Calculated properties

r2SCAN run on NbCr2W2 (Cm) finished: volume per atom = 15 A^3/atom
PBEsol run on MgHg2Se3 (Cm, monoclinic) finished: volume per atom = 28 A^3/atom
SevenNet-0 (machine-learned potential) run on Sr2Na4SeS3 (Cm, monoclinic) finished: volume per atom = 26 A^3/atom
PBEsol run on NaLiSeO4 (I-4) finished: volume per atom = 15 A^3/atom
SG4 run on body-centered cubic wolfram finished: volume per atom = 16 A^3/atom; vs lab value: volume 15.85 Å³/atom (diffraction)
PET-OMat-S (machine-learned potential) run on dimanganese boride (Fddd, orthorhombic) finished: volume per atom = 9 A^3/atom; vs lab value: Mn2B (I4/mcm): volume 9.29 Å³/atom (diffraction)
BEEF-vdW run on HfMoSi (P-62m, hexagonal) finished: volume per atom = 17 A^3/atom
r2SCAN+rVV10 run on Pd5NiGeSi2 (Amm2, orthorhombic) finished: volume per atom = 14 A^3/atom
PBEsol run on Np2AsP (P4/mmm, tetragonal) finished: volume per atom = 19 A^3/atom
SevenNet-0 (machine-learned potential) run on MgY2CoO6 (R-3) finished: volume per atom = 11 A^3/atom
PBEsol run on CuAl4 (I4/mmm, tetragonal) finished: volume per atom = 15 A^3/atom
SevenNet-l3i5 (machine-learned potential) run on In6Al2PtO8 (Fm-3m) finished: volume per atom = 15 A^3/atom
r2SCAN run on Ba2Pt2Ga3Pb (P1, triclinic) finished: volume per atom = 25 A^3/atom
BEEF-vdW run on lead orthogermanate (Fddd, orthorhombic) finished: volume per atom = 17 A^3/atom
r2SCAN run on Pb4SnS4Se (Imm2, orthorhombic) finished: volume per atom = 27 A^3/atom
MACE-MPA-0 (machine-learned potential) run on WCoRh7 (Fmm2) finished: volume per atom = 14 A^3/atom
SevenNet-0 (machine-learned potential) run on SbVO4 (P21/c, monoclinic) (remark: not the ground state) finished: volume per atom = 12 A^3/atom
PET-OMat-S (machine-learned potential) run on TaAuAl (P4/nmm, tetragonal) finished: volume per atom = 17 A^3/atom
EAM (force field) run on Pt3Pd2 (I4/mmm, tetragonal) finished: volume per atom = 15 A^3/atom
r2SCAN run on Au2Cu3Al2 (C2/m, monoclinic) finished: volume per atom = 14 A^3/atom
PET-OMat-S+D3(BJ) (machine-learned potential) run on In3GaSe3S (Pmc21, orthorhombic) finished: volume per atom = 27 A^3/atom
SevenNet-0 (machine-learned potential) run on UPtAu4 (F-43m, cubic) finished: volume per atom = 20 A^3/atom
r2SCAN+D3(BJ) run on PtSe2Br2 (C2/m, monoclinic) finished: volume per atom = 25 A^3/atom
PET-OMAD-S (machine-learned potential) run on Mg4YPt2 (P42/mnm, tetragonal) finished: volume per atom = 20 A^3/atom
r2SCAN+SOC run on CsCl-type LuCd (Pm-3m) finished: volume per atom = 24 A^3/atom
PBEsol run on Ti3Ir2NiIn2Al (Amm2, orthorhombic) finished: volume per atom = 16 A^3/atom
r2SCAN+D3(BJ)-ATM run on Sr2ZnO3 (C2/c, monoclinic) finished: volume per atom = 15 A^3/atom
r2SCAN run on Pb4SnS4Te (I4mm, tetragonal) finished: volume per atom = 29 A^3/atom
PBEsol run on CuPd5AuSn (Amm2, orthorhombic) finished: volume per atom = 15 A^3/atom
PBEsol run on ZrPtPd2 (P4/mmm) finished: volume per atom = 16 A^3/atom
rVV10 run on CaNbRh2 (P4/mmm, tetragonal) finished: volume per atom = 19 A^3/atom
PBEsol run on Rh3Ga (I4/mmm, tetragonal) finished: volume per atom = 14 A^3/atom